vdW-DF-cx gives AuHgPb8 (space group C222) (remark: doubtful) a total density of states (TDOS) at EF of 0.388 states/eV per atom.
CHGNet 0.3.0 (machine-learned potential) gives NdBa2SbO6 (space group R-3) (-3.6% uniaxial strain along [0001], other dimensions held) a strain energy per atom of 11.88 meV/atom and a uniaxial tensile stress (negative in compression) of -6.442 GPa.
SevenNet-l3i5+D3(BJ) (machine-learned potential) predicts that vacancy-ordered double perovskite rubidium hexabromostannate has an enthalpy of formation of -1.5 eV per atom.
GGA-PBE gives Pb2Pd3FeSb2 (space group Cmc2_1) a V/N of 21 Å3/atom.
GGA-PBEsol predicts that TiHfSi2 (space group P2_1/m) (-0.8% biaxial strain in the (001) plane) has a V/N of 16 Å3/atom.
rev-vdW-DF2 gives Fe3CoTe4 (space group P-4m2) (+3% biaxial strain in the (001) plane) a net magnetization of 0.6 Bohr magnetons per atom.
GGA-PBE predicts that KBiHf2O6 (space group P4/mmm) has a single-crystal elastic constant C33 of 350.6 GPa, a single-crystal elastic constant C44 of 66.82 GPa, a Poisson's ratio (Hill) of 0.279, a speed of sound (longitudinal, polycrystalline) of 5.771 km/s, a speed of sound (shear waves, polycrystal) of 3.194 km/s and a Debye temperature (elastic) of 437.7 K.
rigid-ion Morse (force field) predicts that Sr3SnTiO7 (space group I4mm) has a compression modulus of 129 GPa.
GGA-PBEsol predicts that PtPdNi2Si4 (space group Pm) (+0.75% uniaxial strain along [010]) has a V/N of 13 Å3/atom.
LDA gives PtTiTe4 (space group P2/m) a net magnetization of 0.0 Bohr magnetons per atom.
PET-OMat-S (machine-learned potential) gives Sn2ZnCa (space group P4/mmm) a lowest ω_opt(Γ) (< 0 if imaginary) of 48.61 cm^-1.
GGA-PBEsol gives PtCdH6 (space group R-3) (at 6 GPa) a volumetric strain of -11.63 %.
rev-vdW-DF2 predicts that ZrMoSeSTe2 (space group P3m1) (on the lattice of WMoSeSTe2) has a density of states N(E) averaged over approximately EF ± 0.2 eV of 0.599 states/eV per atom.
r²SCAN+rVV10 predicts that copper(II) selenide (space group P6_3mc) has a calculated band gap of 0.0 eV.
BLYP predicts that NbTi2N3 (space group P-3m1) (+1.5% uniaxial strain along [0001]) has a density of states N(E) averaged over approximately EF ± 0.2 eV of 0.495 states/eV per atom, a strain energy per atom of 2.284 meV/atom and a uniaxial tensile stress (negative in compression) of 4.715 GPa.
LDA gives CeB6 (space group Pm-3m) (-0.5% uniaxial strain along [111]) a net magnetization of 0.1 Bohr magnetons per atom.
GGA-PBE predicts that WZrN2 (space group P-6m2) (remark: doubtful: it includes the strain energy of another functional's geometry) has an enthalpy of formation of -0.9 eV per atom.
revTPSS predicts that NbBiSe4 (space group P-4m2) has a calculated band gap of 0.0 eV.
r²SCAN gives PtRuMn6C2 (space group P4/mmm) a net magnetization of 1.5 Bohr magnetons per atom.
GGA-PBEsol predicts that VHfCN (space group R3m) has a mass density of 10.40 g/cm^3, an average nearest-neighbor distance of 2.136 angstrom, an a-axis lattice constant of 3.076 angstrom, a unit-cell edge length c of 14.93 angstrom and a ⟨d⟩ from the V site to its 6 NNs of 2.120 angstrom.
optB88-vdW predicts that 2H-WSSe has a calculated minimum direct energy gap of 1.604 eV. Experiment gives WSSe (alloy, P63/mmc) an optical gap of 1.77 eV (1 layer, micro-photoluminescence peak).
GGA-PBE predicts that InGa2AlSe6 (space group Cm) has an average first-shell bond length around the Se site of 2.561 angstrom.
GGA-PBEsol predicts that Ga3P2N (space group Cc) has a me* of 0.12 m0.
r²SCAN predicts that Hf5Nb3C8 (space group P4/mmm) (P4/mmm order with 17% unlike pairs) (remark: doubtful: it includes the strain energy of another functional's geometry) has an enthalpy of formation of -1.0 eV per atom.
PW91 predicts that L12 Cu3Au (at 8 GPa) has a density of states N(E) averaged over approximately EF ± 0.2 eV of 0.257 states/eV per atom.
GGA-PBEsol predicts that Al2GaInN4 (space group Pm) (+1.5% uniaxial strain along [100], other dimensions held) has an average nearest-neighbor distance of 1.938 angstrom, a minimum first-shell coordination distance d_min of N of 1.877 angstrom and a longest N–neighbour distance in the first coordination sphere of 2.169 angstrom.
r²SCAN gives CoCuRbF5 (space group Imma) a net magnetization of 0.4 Bohr magnetons per atom.
GGA-PBE gives CdBaOS (space group R3m) a V/N of 23 Å3/atom.
MEAM (force field) gives Ni3Co3Fe2 (space group P-4m2) (-2.4% biaxial strain in the (001) plane) a strain energy per atom of 11.80 meV/atom and an average in-plane stress (σxx + σyy)/2 (tensile > 0) of -7.298 GPa.
r²SCAN predicts that tetragonal BTO (space group P4mm) (-1% biaxial strain in the (100) plane) has a unit-cell edge length c of 4.072 angstrom, a mass density of 6.045 g/cm^3, an average nearest-neighbor distance of 2.083 angstrom, a minimum first-shell coordination distance d_min of O of 1.830 angstrom, a longest O–neighbour distance in the first coordination sphere of 2.005 angstrom and a relative change in the (100) interplanar spacing of 0.687 %. In the lab, unstrained BaTiO3 (perovskite, P4mm) shows a density of 6.02 g/cm³. In the lab, unstrained BaTiO3 (tetragonal perovskite, P4mm) shows a = 3.99, c = 4.04 Å.
r²SCAN gives WIrO6 (space group P4/mmm) (+1.2% uniaxial strain along [001]) an a-axis lattice constant of 5.348 angstrom, a unit-cell edge length c of 3.821 angstrom, a mass density of 7.172 g/cm^3, an average nearest-neighbor distance of 1.893 angstrom, a minimum first-shell coordination distance d_min of W of 1.886 angstrom and a longest W–neighbour distance in the first coordination sphere of 1.911 angstrom.
GGA-PBE gives Pd2GeSi (space group P21/m) (+0.75% uniaxial strain along [010]) a longest Pd–neighbour distance in the first coordination sphere of 3.118 angstrom.